At the GGA-PBEsol level, Ta$_{Nb}$ in YNbB$_{4}$ (space group Pmmm) (substituted fraction x = 1/4) shows a unit-cell edge length a of 3.150 angstrom, a cell parameter along the b axis of 3.517 angstrom, a lattice parameter c of 5.517 angstrom, an avg. dopant–NN distance (12 neighbors) of 2.507 angstrom and an atomic volume change ΔΩ/Ω$_{0}$ of -0.120 %.
At the GGA-PBEsol level, the (100) surface plane of Ta$_{2}$WMo$_{2}$ (space group C2/m) (19.6 Å slab) (remark: doubtful: it includes the strain energy of another functional's geometry) shows a specific surface energy of 3.41 J/m2.
According to GGA-PBE, Ga$_{In}$ in ordered Al$_{0.75}$In$_{0.25}$ (space group R$\bar{3}$m) (-1.5% biaxial strain in the (111) plane, 1/9 doping) has a unit-cell edge length a of 5.923 angstrom, a lattice parameter c of 7.544 angstrom, an avg. dopant–NN distance (12 neighbors) of 2.929 angstrom and an atomic volume change ΔΩ/Ω$_{0}$ of -0.653 %.
According to MACE-MPA-0 (machine-learned potential), Ga$_{2}$Sc$_{2}$P$_{3}$N (space group I4/mmm) has a B$_{0}$ of 99 GPa.
At the GGA-PBE level, In$_{2}$Ga$_{4}$As$_{5}$N (space group Cm) shows a calculated energy band gap of 0.00 eV.
At the GGA-PBE level, P$_{S}$ in ordered CdS$_{0.75}$Se$_{0.25}$ (space group P$\bar{4}$3m) (substituted fraction x = 1/12) shows a unit-cell edge length a of 6.002 angstrom, an avg. dopant–NN distance (4 neighbors) of 2.525 angstrom and an atomic volume change ΔΩ/Ω$_{0}$ of -0.019 %.
According to r²SCAN, the (010) surface plane of ordered Hf$_{0.25}$Ti$_{0.75}$N (space group C2/m) (4.6 Å slab) (remark: doubtful: it includes the strain energy of another functional's geometry) has a specific surface energy of 3.12 J/m2.
According to MACE-MPA-0 (machine-learned potential), O$_{i}$ (q = 0) in ZrSiC$_{2}$ (space group R3m) (vs. pure elements, 28 atoms/cell) has a ΔE$_{f}$ of -3.56 eV.
At the r²SCAN level, ordered Mg$_{0.125}$Cd$_{0.125}$Zn$_{0.75}$O (space group Cm) shows an average distance from Cd to its 4 nearest neighbors of 2.164 angstrom and an average distance from Mg to its 4 nearest neighbors of 1.973 angstrom.
According to GGA-PBEsol, Ba$_{Sc}$ in rock-salt scandium(III) nitride (substituted fraction x = 1/16) has a calculated energy of the lowest unoccupied state relative to the highest occupied state of 0.000 eV.
According to PBE0@PBE, a nanosheet of ordered Mo$_{0.75}$W$_{0.25}$STe has a calculated energy band gap of 2.20 eV.
According to LDA, Mo6GaAl (space group Pm-3) has a density of states within about 0.4 eV of the Fermi energy of 0.434 states/eV per atom.
At the GGA-PBEsol level, A15 Nb$_{3}$Rh shows a density of states within about 0.4 eV of the Fermi energy of 0.889 states/eV per atom.
According to HSE06@PBE, the (100) surface of tetragonal LaOCl (space group P4/nmm) (8.3 Å film) has an E$_{vac}$ − E$_{VBM}$ of 6.97 eV.
At the HSE level, Al3P2As (space group P3m1) shows a calculated minimum direct band gap of 3.153 eV.
In experiments on MoTe2 (P63/mmc), the smallest direct gap is 1.06 eV (roughly, as the A exciton's energy, at an unstated temperature, by spectroscopic ellipsometry, on exfoliated multilayer flakes). At the rev-vdW-DF2 level, 2H-molybdenum(IV) telluride shows a calculated minimum direct band gap of 1.014 eV.
According to r²SCAN, the (10$\bar{1}$0) surface plane of Sn$_{3}$STe$_{2}$ (space group P$\bar{3}$m1) (11.2 Å slab) has a calculated energy band gap of 0.00 eV.
At the r²SCAN level, the (11$\bar{2}$0) surface plane of CuCrSe$_{2}$ (copper chromium diselenide) (space group R3m) (5.5 Å slab) shows a magnetic moment of 0.75 μB/atom.
At the PW91 level, a nanosheet of ordered BiSbS$_{1.5}$Te$_{1.5}$ shows an E$_{vac}$ − E$_{VBM}$ of 5.59 eV.
At the GGA-PBE level, the (001) surface plane of HfPdSi (space group Pnma) (11.4 Å slab) shows a specific surface energy of 2.33 J/m2.
Measurements on SiO2 (amorphous) find an electron affinity of 0.9 eV (298 K). At the HSE06@PBE level, the (0001) surface plane of α-quartz silicon(IV) oxide (7.4 Å slab) shows an electron affinity (EA) of 4.42 eV.
According to PET-MAD-S 1.6 (machine-learned potential), the (010) surface plane of CdHgZnTe$_{3}$ (space group Imm2) (9.2 Å slab) has a specific surface energy of 0.26 J/m2.
According to GGA-PBE, a slab model of the (11$\bar{2}$0) surface of ordered Cs$_{0.5}$Rb$_{0.5}$I (~11 Å thick ({110} of the parent cubic lattice)) has a unit-cell edge length a of 9.383 angstrom, a cell parameter along the b axis of 9.404 angstrom, an average nearest-neighbor distance ⟨d$_{NN}$⟩ of 3.678 angstrom and an out-of-plane distance between the outermost atoms of 8.086 angstrom.
At the r²SCAN+rVV10 level, CuSe$_{2}$O$_{5}$ (copper(II) diselenite) (space group P$\bar{1}$) (remark: doubtful) shows a calculated maximum bandgap in the neighbourhood of the Fermi energy of 1.357 eV.
According to GGA-PBEsol, the (11$\bar{2}$0) surface plane of ordered In$_{0.5}$Al$_{0.5}$As$_{0.5}$Sb$_{0.5}$ (space group R3m) (4.3 Å slab) has a calculated minimum direct band gap of 1.506 eV.
According to GGA-PBEsol, Te$_{Sb}$ (site 3 of 6) in Ga$_{2}$AlSb$_{3}$ (space group Cm) (16.7% Te-doped) has a calculated energy of the lowest unoccupied state relative to the highest occupied state of 0.000 eV.
At the GGA-PBEsol level, the (11-20) surface of TiCrC2 (space group R-3m) (7.3 Å film) (remark: doubtful) shows a workfunction of 4.43 eV.
According to GGA-PBE, Ga substituting for Al in Li2VAlO4 (space group P2/m) (1 in 4) has a total magnetic moment per cell of 8.002 μB and a largest on-site spin moment of 1.798 μB.
According to GGA-PBE, the (101) surface of SrNi2Ge2 (space group I4/mmm) (11.5 Å film) has a density of states within about 0.2 eV of the Fermi energy of 0.710 states/eV per atom.
According to GGA-PBE, the (11$\bar{2}$0) surface plane of GeSi$_{3}$C$_{3}$Sn (space group P3m1) (6.8 Å slab) has an average nearest-neighbor distance ⟨d$_{NN}$⟩ of 1.951 angstrom, a slab thickness d between the centres of the outermost atoms of 6.908 angstrom and a smallest interatomic separation of 1.799 angstrom.
According to r²SCAN0, Li$_{Zn}$ in ordered Mg$_{0.75}$Zn$_{0.25}$O (space group Pmm2) ((010) biaxial strain ε = +0.75% ({0001} in hexagonal indices), substitution fraction 1/4) has a calculated maximum bandgap in the neighbourhood of the Fermi energy of 3.925 eV and a calculated energy of the lowest unoccupied state relative to the highest occupied state of 0.000 eV.
As measured, YCo2B2 (I4/mmm) has a = 3.561, c = 9.358 Å (powder, X-ray diffraction). According to GGA-PBEsol, YCo$_{2}$B$_{2}$ (space group I4/mmm) has a unit-cell edge length a of 3.511 angstrom and a lattice parameter c of 9.269 angstrom.